Calculated properties

Compound & Space group & System & Method & Theoretical band-gap energy [eV] & experimental value \\
\hline
monoclinic Al$_{2}$ScYN$_{4}$ & C2/m, no. 12 & +1.2% (010) biaxial strain & HSE12s & 2.05 & - \\
HfTi2SiO8 & Cmm2 & at 6 GPa & HLE17 & 1.97 & - \\
rhombohedral ordered Ga$_{0.6}$Al$_{0.4}$P$_{0.4}$Sb$_{0.6}$ & R3m, no. 160 & strained +6.75% in shear between [11$\bar{2}$0] and [1$\bar{1}$00] & HISS & 0.45 & - \\
hexagonal Ti$_{3}$Y & P6$_{3}$/mmc, no. 194 & at the lattice parameters of YZr$_{3}$ & PBEsol+DMFT & 0.00 & - \\
Sr2TlTaO6 & Fm-3m & - & HSE06 & 4.49 & - \\
Mg4TeSe3 & Pm-3m & +2% biaxial strain in the (111) plane & HSE06 & 1.77 & - \\
monoclinic Sn$_{2}$SrBr$_{5}$Cl & Cm, no. 8 & at the lattice parameters of SrPb$_{2}$Br$_{5}$Cl & B1WC & 3.52 & - \\
tetragonal Rh$_{3}$ScY$_{2}$ & P4/mmm, no. 123 & - & r²SCAN+SOC & 0.00 & - \\
monoclinic Bi$_{2}$InSc$_{6}$S$_{3}$ & C2/m, no. 12 & - & HSE06 & 0.00 & - \\
cubic Ru$_{2}$ZrSi & Fm$\bar{3}$m, no. 225 & external pressure of 6 GPa & LC-ωPBE & 5.23 & - \\
trigonal ScCaAgF$_{6}$ & P3, no. 143 & - & vdW-DF2 & 3.50 & - \\
CaGa2O4 & Fd-3m & - & HSE06 & 4.49 & - \\
MgYNi2Ga2 & C2/m & - & HSE06 & 0.00 & - \\
CdZn2S3 & Cc & at 2 GPa & HSE06 & 2.88 & - \\
rhombohedral GaInMg$_{3}$O$_{6}$ & R3m, no. 160 & - & HSE06 & 3.79 & - \\
cubic ZnHf & Pm$\bar{3}$m, no. 221 & - & GGA-PBEsol & 0.00 & - \\
Zr2CrN & R-3m & - & HSE06 & 0.00 & - \\
monoclinic ordered Mg$_{0.75}$Zn$_{0.25}$Se$_{0.75}$Te$_{0.25}$ & Pm, no. 6 & at the lattice parameters of Cd$_{3}$ZnSe$_{3}$Te & HISS & 3.00 & - \\
orthorhombic Cu$_{2}$SiS$_{3}$ & Imm2, no. 44 & - & MS0 & 0.52 & Cu2SiS3 (Cc): band gap 2.56 eV (powder) \\
hexagonal RhPtLa$_{2}$P$_{2}$ & P$\bar{6}$m2, no. 187 & - & rMS-RPBEl & 0.00 & - \\
orthorhombic Ga$_{2}$STe$_{2}$ & Imm2, no. 44 & - & HSE06 & 2.42 & - \\
orthorhombic GeSi$_{2}$ & Imma, no. 74 & under uniaxial strain of -0.5% in the [010] direction & r²SCAN & 0.64 & - \\
HfW & P4/nmm & - & HSE12s & 0.00 & - \\
monoclinic Ga$_{2}$Na$_{2}$O$_{2}$SSe & Pm, no. 6 & -1% (001) biaxial strain & GGA-PBEsol & 2.28 & - \\